Task: estimate the HSE06 result for the (011) surface of alpha-SnSe (space group Pnma) (ending in Sn over Se, from the bulk band edges).
Answer: ionization energy 4.83 eV
In the lab, SnSe (orthorhombic (GeS-type, Pnma)) shows an ionisation energy of 4.92 eV ((100) face, XPS secondary cut-off).